First-principles data

formula, space group, case, functional, remark, result, expt.
URh2B2C, "I4/mmm, tetragonal", -, r2SCAN, -, volume 12.3 Å³ per atom, -
Li5V3O8, "P1, triclinic", -, r2SCAN+U, -, volume 8.5 Å³ per atom, -
Rb2Co2O5, Fdd2, -, r2SCAN+U, -, computed least direct gap 1.61 eV, -
Cs2LuCrS4, "R-3m, rhombohedral", -, r2SCAN+rVV10, the magnetic order is undecided, largest atomic moment 2.95 μB; magnetisation 0.18 T; lead of parallel spins over the best other order 0.0 meV per magnetic atom, -
CdTc2O4, Fd-3m, -, r2SCAN, -, formation energy -1.22 eV per atom, -
LaCrOS2, "Pnma, orthorhombic", -, r2SCAN+rVV10, -, volume 17.5 Å³ per atom, volume 17.41 Å³/atom (diffraction)
Tl3InCl6, "Fm-3m, cubic", -, r2SCAN+rVV10, -, magnetic moment 0.00 μB per atom, -
Cs4Ti2Si2S11, "P1, triclinic", no spin, r2SCAN+rVV10, -, volume 30.7 Å³ per atom, -
RbLi2AsS4, "I-42m, tetragonal", -, r2SCAN+rVV10, -, formation energy -0.99 eV per atom, -
CrV4N5, "Amm2, orthorhombic", -, PBE, -, formation energy -1.04 eV per atom, -
Ag3Au3Sb2S6, "P1, triclinic", "gap: HSE06, wavelength: 589, thickness: 500", r2SCAN+rVV10 with independent particles and HSE06's gap, -, electronic permittivity by independent particles 9.23, -
HfRh2Be, Fm-3m, -, r2SCAN, -, density 11.53 g/cm³; cohesive energy 6.08 eV/atom; states at Fermi level 0.11 per eV per atom, -
Ge(SeO3)2, "Pa-3, cubic", -, r2SCAN, -, volume 13.2 Å³ per atom, -
CsPF6, "R-3m, rhombohedral", -, r2SCAN+rVV10, without LO-TO splitting, highest zone-center phonon 811 cm⁻¹, -
Rb4BeP2, "C2/m, monoclinic", -, r2SCAN+rVV10, -, density 3.06 g/cm³; cohesive energy 2.48 eV/atom, -
CuReO4, "I-4, tetragonal", -, r2SCAN, -, density 3.82 g/cm³; energy above competing phases 37 meV/atom; cohesive energy 5.20 eV/atom, CuReO4 (phase not stated): density 5.7 g/cm³